Simulation summary

crystal & symmetry & functional & result & lab value \\
\hline
Rb$_{2}$In$_{2}$(Te$_{4}$O$_{10}$)(TeO$_{3}$)$_{2}$ & P$\bar{1}$, triclinic & LAK & V/N 18.1 Å^3/atom & volume 17.27 Å³/atom (298 K, diffraction) \\
YbIn3 & Pm-3m & BLYP & longitudinal wave velocity v$_{l}$ 2.52 km s⁻¹; transverse sound velocity 1.36 km s⁻¹; Debye characteristic temperature 149 K & - \\